formula; space group; system; method; remark; result; observed
orthorhombic InOBr; Fddd; -; SevenNet-0+D3(BJ) (machine-learned potential); -; E_f -1.1 eV per atom; -
Ba3SrCr4O12; Pmmm; -; PBE+U; -; largest local magnetic moment (spin contribution) 2.530 μB; -
hexagonal ordered Cr2Ga0.5Al0.5C; P-6m2; (0001) biaxial strain, ε = -0.5%; DFT-PBEsol; -; D(E) averaged from about 0.2 eV below to about 0.2 eV above EF 0.814 states/eV per atom; -
hexagonal InGaO3; P63/mmc; -; mBJ; -; hole effective mass (harmonic mean over directions) 1.924 m_e; -
hexagonal HfMoN2; P-6m2; (0001) biaxial strain, ε = -3%; DFT-PBEsol; -; "D(E) averaged from about 0.2 eV below to about 0.2 eV above EF 0.341 states/eV per atom; average Fermi velocity 4.864 10⁵ m/s; strain-induced change in total energy 45.16 meV/atom; ⟨σ∥⟩ (tension positive) -21.21 GPa"; -
alpha-PtO2; P6_3mc; uniaxially strained by -1% along [1-100]; rev-vdW-DF2; -; computed band gap 1.3 eV; PtO2 (P-3m1): band gap 1.3 eV (film, optical)
CrTiCN; R3m; +2% biaxial strain in the (0001) plane; PET-OMat-S (machine-learned potential); not the ground state; "strain-induced change in total energy 11.45 meV/atom; ⟨σ∥⟩ (tension positive) 9.951 GPa"; -
Y2MnNiO6; P-6m2; -; MACE-MPA-0 (machine-learned potential); -; elastic tensor component C44 80.33 GPa; -